First-principles data

When Na6NHBr2 [#225] is calculated with r2SCAN, the cell volume per atom is 21.4 A^3/atom.

We ran r2SCAN on NaBe2F5 [#150] and found that its optical dielectric constant is 1.87.

We ran DD-r²SCANH with spin-orbit coupling on BaNbO3F [#36] and found that its theoretical bandgap energy is 5.95 eV.

We ran a calculation of effective masses (r²SCAN on HSE06's structure, without spin-orbit coupling) on cadmium orthosilicate (Cd2SiO4) [#139] and found that its effective hole mass mh* along the direction of smallest mass is 0.97 m0, its energy separation between the highest and second-highest valence bands at the VBM k-point is 0.61 eV, its smallest r²SCAN direct gap between the first and second conduction bands near the band edge is 3.38 eV and its minimum splitting between the top two valence bands near the VBM is 0.50 eV.

We ran Boltzmann equation in PET-MAD, on a structure that the potential relaxed and DFT didn't on CaSc2S4 [#11] (temperature: 300) and found that its mean lattice thermal conductivity κL at 300 K (BTE, machine learning potential) is 4.31 W/mK, its maximum directional lattice thermal conductivity κ_lat at T = 300 K (BTE with MLIP force constants) is 6.92 W/mK, its phonon thermal conductivity κph in the direction where it is lowest, from the Boltzmann equation with an ML potential at 300 K is 1.92 W/mK, its ratio of maximum to minimum directional lattice thermal conductivity at 300 K from the Boltzmann transport equation with a machine learning interatomic potential is 3.61, its direction-averaged LTC in the isotopically pure limit at 300 K (MLP-based phonon BTE) is 4.34 W/mK and its average phonon broadening relative to mode frequency at 300 K from the BTE with a machine-learning force field is 1.5 %.

When PtSnSe [#29] is calculated with PBE, the total magnetic moment per atom is 0.00 Bohr magnetons per atom.

We ran rev-vdW-DF2 on SrBi2O6 [#162] and found that its cell volume per atom is 16.2 A^3/atom. When SrBi2O6 (P-31m) is measured, the volume is 15.77 Å³/atom (diffraction).

When strontium peroxide (SrO2) [#139] is calculated with r2SCAN, the conduction-band effective mass is 0.60 m0.

When aluminum monosulfide (AlS) [#58] is calculated with r²SCAN+rVV10, the total magnetic moment per atom is 0.00 Bohr magnetons per atom.

When Te2SeO7 [#31] is calculated with r²SCAN+D4, the static relative permittivity is 14.2.

When B1 lanthanum nitride is calculated with HSE06 with spin-orbit coupling, the theoretical bandgap energy is 0.61 eV.

When niobium oxide dibromide (NbOBr2) [#8] (gap: HSE06, wavelength: 589, thickness: 500) is calculated with r²SCAN with independent particles and HSE06's gap, the ion-clamped dielectric constant within the independent-particle approximation (IPA) is 5.75.

When Cd2SiS4 [#121] is calculated with r²SCAN+rVV10, the cell volume per atom is 24.2 A^3/atom.

We ran r²SCAN+rVV10 on Na2PdPt2Se4 [#69] and found that its cell volume per atom is 22.7 A^3/atom.

We ran r²SCAN+rVV10 on Li5Cu2Ge2 [#164] and found that its density is 4.25 g/cm3, its formation energy ΔEcp relative to the most competing phases is 62 meV atom⁻¹, its cohesive energy per atom is 2.97 eV per atom and its electronic density of states at the Fermi level N(EF) is 0.21 per eV per atom.

When LiAgAl2 [#225] is calculated with r2SCAN, the formation energy per atom is -0.10 eV per atom.